First-principles data

[DFT (r2SCAN)] ZrHfSnS6 (space group #156): hole conductivity effective mass (directional harmonic mean) = 0.875 m₀
[DFT (r2SCAN)] Ti2WSn (space group #63), under +1.5% shear between [010] and [001]: avg. NN distance rNN = 2.739 Å, minimum first-shell distance around Sn = 2.758 Å, first-shell Sn bond distance (max.) = 3.156 Å
[DFT (r2SCAN)] Cs2UO2Cl4 (space group #12): lowest optical phonon frequency at Γ (imaginary shown as negative) = 35.90 cm-1, orientationally averaged electronic relative permittivity εr,∞ = 2.762, static refractive index n(0) averaged over directions = 1.662; vs experimental value: refractive index 1.674 (at 589 nm, middle principal value)
[DFT-LDA] Zn2Al2S2Se3 (space group #164): volume per atom = 20.2 Å³ per atom
[DFT-LDA] LaAsSb (space group #129) (remark: doubtful): density of electronic states g(E) within roughly 0.2 eV on either side of the Fermi level = 0.730 states/eV per atom
[OFR2] Pd3Sn (space group Fm-3m), on the lattice of Ni3Sn: density of electronic states g(E) within roughly 0.2 eV on either side of the Fermi level = 0.320 states/eV per atom, Fermi-surface average of vF = 10.23 10⁵ m/s
[PBEsol+D3] CsSbN2 (space group Fd-3m), at 4 GPa: volume per atom = 20.7 Å³ per atom
[WC] Si (space group #12), +2.4% (010) biaxial strain: hole conductivity effective mass (directional harmonic mean) = 0.249 m₀; vs experimental value: unstrained Si (phase not stated): hole mass 0.16 m_e (lowest hole mass)
[PBEsol+DMFT] ZrNi2Si2 (space group #139), -2% (100) biaxial strain: theoretical Eg = 0.00 eV
[DFT (PBEsol)] Fe3Co3Cu4 (space group #156), in the Fe3Co3Pd4 lattice: density of electronic states g(E) within roughly 0.2 eV on either side of the Fermi level = 0.927 states/eV per atom, spin polarisation of the electronic states near the Fermi level = -60.70 %, highest spin magnetic moment among all atomic sites = 2.704 μB
[MACE-MPA-0 (machine-learned potential)] wurtzite InN (space group #186), under +4.5% shear between [11-20] and [1-100]: strain energy = 5.184 meV atom⁻¹, shearing stress (τ) = 2.277 GPa
[DFT-LDA] Y2MnNi4As3 (space group #115) (remark: doubtful: it includes the strain energy of another functional's geometry): formation energy per atom = -0.75 eV atom⁻¹
[DFT (r2SCAN)] CrPt6In (space group P4/mmm): magnetic moment = 0.36 Bohr magnetons per atom
[DFT (r2SCAN)] A15 Ta3Au (space group Pm-3n), -3% biaxial strain in the (111) plane (remark: doubtful): strain energy = 21.75 meV atom⁻¹
[BLYP] NaMgSbCl6 (space group #149): VRH shear modulus G = 9.69 GPa, E_VRH = 25.75 GPa, elastic constant C11 = 45.08 GPa, elastic constant C12 = 24.36 GPa, elastic constant C13 = 16.25 GPa
[DFT (PBEsol)] MgTaCo2 (space group #225): lowest optical phonon frequency at Γ (imaginary shown as negative) = 187.6 cm-1
[DFT (r2SCAN)] WPt5 (space group P4/mmm): lattice parameter a = 2.764 Å, cell parameter along the c axis = 12.06 Å, mass density = 20.88 g/cm^3, avg. NN distance rNN = 2.752 Å, minimum first-shell distance around W = 2.739 Å, first-shell W bond distance (max.) = 2.764 Å
[r2SCAN+rVV10] HfZrMo2S4Se4 (space group #12): density of electronic states g(E) within roughly 0.4 eV on either side of the Fermi level = 0.282 states/eV per atom
[PET-OMat-S (machine-learned potential)] C3Si7 (space group Cm): volume per atom = 13.7 Å³ per atom
[r2SCAN+rVV10] MnTe2 (space group #164): volume per atom = 26.4 Å³ per atom; vs experimental value: MnTe2 (Pa-3): volume 27.89 Å³/atom (diffraction)
[DFT (r2SCAN)] HfMoZr4N6 (space group Pm), -1.2% uniaxial strain along [001]: lattice parameter a = 5.579 Å, lattice constant b = 3.225 Å, cell parameter along the c axis = 7.738 Å, mass density = 8.629 g/cm^3, avg. NN distance rNN = 2.231 Å, minimum first-shell distance around Zr = 2.232 Å
[hybrid DFT (HSE06)] Zr4Au4AlGa3 (space group #215), [001] axis strained uniaxially by +3%: volume per atom = 20.7 Å³ per atom
[DFT (PBEsol)] Ba3EuTi4O10 (space group I4/mmm): volume per atom = 13.7 Å³ per atom
[DFT-LDA] MoClI3 (space group #186): theoretical Eg = 0.43 eV
[vdW-DF2] Pt2NiCuAl6 (space group P3m1): theoretical Eg = 0.00 eV
[DFT (r2SCAN)] CaLaAuSSe2 (space group Cmcm): compression modulus = 53 GPa
[DFT (PBEsol)] HfRh4Zn2Si (space group P4/mmm): formation energy per atom = -0.79 eV atom⁻¹
[r2SCANh] K7Au5Sb4O16 (space group #3), in the K7Ag5Sb4O16 lattice: theoretical lowest direct band-gap energy E_dir = 2.245 eV
[DFT (PBEsol)] BC2V6 (space group R-3), +0.5% biaxial strain in the (0001) plane: volume per atom = 10.9 Å³ per atom
[DFT (r2SCAN)] C10H12N2O8S2 (space group P-1): theoretical Eg = 3.87 eV
[SOGGA] Lu3In3Se2S4 (space group #1): hole conductivity effective mass (directional harmonic mean) = 0.327 m₀
[BEEF-vdW] VMo8 (space group I4/mmm): volume per atom = 15.6 Å³ per atom